Simulation summary

formula, symmetry, system, theory, remark, result, observed
In₄C₂Ge, "R3m, no. 160", -, rev-vdW-DF2, -, volume 21 Å³ per atom, -
Nb₄CrN₅ (niobium chromium nitride), "R-3m, no. 166", -, PET-OMat-S (machine-learned potential), -, elastic constant C44 143.2 GPa, -
Ga₂AlP₃ (gallium aluminum phosphide), "P3m1, no. 156", -, GGA-PBEsol, -, mean electron effective mass 0.36 electron masses, -
cubic GeSe, -, +1.5% (001) biaxial strain, MS2, -, volume 22 Å³ per atom, unstrained GeSe (Pnma): volume = 22.57 Å³/atom (diffraction)
CoGe (cobalt germanide), "Pnma, no. 62", -, r²SCAN, -, density of states within about 0.2 eV of the Fermi level 0.771 states/eV per atom, -
SnGeSi₂O₈, "P321, no. 150", "P321 ordering, 100% unlike pairs", GGA-PBEsol, -, volume 18 Å³ per atom, -
γ-GaSe, R3m, "+2% biaxial strain in the (0001) plane, other dimensions held", DFT-LDA, -, "energy relative to the unstrained cell 7.131 meV/atom; mean in-plane stress, positive in tension 2.364 GPa", -
Ga₆AlN₇ (gallium aluminum nitride), "C2/m, no. 12", -, GGA-PBE, -, lowest optical phonon at the zone centre (negative if imaginary) 136.8 cm⁻¹, -
Sb₄S₃Te₃, -, 2D form, HSEsol, doubtful, ionization potential 6.3 eV, -
Co₂SSe, "P3m1, no. 156", -, DFT-LDA, -, density of states within about 0.4 eV of the Fermi level 0.948 states/eV per atom, -
Li₂TiMoO₆ (lithium titanium molybdenum oxide), "Pmm2, no. 25", -, CHGNet 0.3.0 (machine-learned potential), doubtful: it relaxed to a cell whose proportions differ from the given one's by over 8%, volume 12 Å³ per atom, -
NaBiTi₂O₆ (sodium bismuth titanium oxide), "R3, no. 146", -, LAK, doubtful: it includes the strain energy of another functional's geometry, formation energy -2.7 eV per atom, -
SnGeO₄, "Pmn2₁, no. 31", +1% axial strain in the [100] direction, GGA-PBE, -, "hole mass (harmonic mean over directions) 1.515 m_e; energy relative to the unstrained cell 1.026 meV/atom; uniaxial stress, positive in tension 3.030 GPa", -
TaW2Mo2, Fmm2, +2.25% shear strain between [001] and [100], GGA-PBE, -, density of states within about 0.2 eV of the Fermi level 0.462 states/eV per atom; energy relative to the unstrained cell 2.809 meV/atom; shear stress 2.432 GPa, -
InGa₃P₄ (indium gallium phosphide), "P-4m2, no. 115", -, GGA-PBEsol, -, density 4.356 g/cm³; mean distance to the nearest neighbour 2.384 Å; lattice constant a 3.916 Å; lattice constant c 11.13 Å; mean distance from the P site to its 4 nearest neighbours 2.404 Å, -
WMoP2Br2, P-6m2, -, PW91, -, density of states within about 0.2 eV of the Fermi level 0.914 states/eV per atom, -
Ti₂CN, "R-3m, no. 166", +3% (0001) biaxial strain, PET-OMAD-S (machine-learned potential), -, "energy relative to the unstrained cell 26.12 meV/atom; mean in-plane stress, positive in tension 13.98 GPa", -
AuCoAs, P-62m, at 7.5 GPa, GGA-PBEsol, doubtful, shortest distance from Co to its first shell of neighbours 2.552 Å, -
hcp Ti, -, -0.8% (0001) biaxial strain, GGA-PBE, without LO-TO splitting, highest zone-center phonon frequency 178 cm⁻¹, -
cubic CaTiO3, Pm-3m, started as Cmmm, GGA-PBEsol, -, calculated band gap 1.8 eV, "CaTiO3 (Pnma): band gap = 3.2 eV (powder, 295 K, UV-vis absorption)"
Gd2CuO4, I4/mmm, -0.5% uniaxial strain along [110], GGA-PBEsol, doubtful, density of states within about 0.2 eV of the Fermi level 0.108 states/eV per atom; spin polarisation near the Fermi level 9.76 %, -
GaCaGeH, "P3m1, no. 156", -, r²SCAN, -, volume 18 Å³ per atom, volume = 17.90 Å³/atom (diffraction)
B2 MnNi, -, -, GGA-PBEsol, -, formation energy 0.0 eV per atom, -
Ba4CaZr5O15, Cmmm, +2% uniaxial strain along [001], PET-OMat-S (machine-learned potential), -, "energy relative to the unstrained cell 4.401 meV/atom; uniaxial stress, positive in tension 4.589 GPa", -
WTi₃O₈ (tungsten titanium oxide), "C222, no. 21", -3% (010) biaxial strain, GGA-PBEsol, -, longest distance from O to its first shell of neighbours 2.051 Å; strain normal to the (010) plane 5.756 %, -
LiCr₃O₈ (lithium chromium oxide), "Pnnm, no. 58", +2% axial strain in the [001] direction, GGA-PBEsol, not the ground state, volume 12 Å³ per atom, -
Pr₂CdTiO₆ (praseodymium cadmium titanium oxide), "Fm-3m, no. 225", -, GGA-PBEsol, -, formation energy -2.5 eV per atom, -
GeSiCSn, "R3m, no. 160", -2% (0001) biaxial strain, PET-OMat-S (machine-learned potential), -, "energy relative to the unstrained cell 10.05 meV/atom; mean in-plane stress, positive in tension -4.321 GPa", -
2H-SiC, P63mc, -0.75% biaxial strain in the (0001) plane, GFN1-xTB (tight binding), without LO-TO splitting, highest zone-center phonon frequency 717 cm⁻¹, "unstrained SiC (3-layer polytype, F-43m): highest zone-centre phonon = 795 cm⁻¹ (Raman)"
Cu2O, Pn-3m, +2.4% biaxial strain in the (110) plane, GGA-PBE, doubtful: the gap is so narrow that the bands may be inverted, mean electron effective mass 1.03 electron masses, "unstrained Cu2O (cuprite, Pn-3m): electron mass = 0.99 m_e (polaron mass, uncorrected)"
Ag2Li2Ta3NbO12, R3, -1.6% biaxial strain in the (0001) plane, GGA-PBEsol, -, strain normal to the (0001) plane 1.328 %, -
FePt intermetallic, "Pm-3m, no. 221", -, AM05, not the ground state, net magnetic moment 1.7 μB per atom, FePt (P4/mmm): saturation moment per atom = 1.7 μB (magnetization)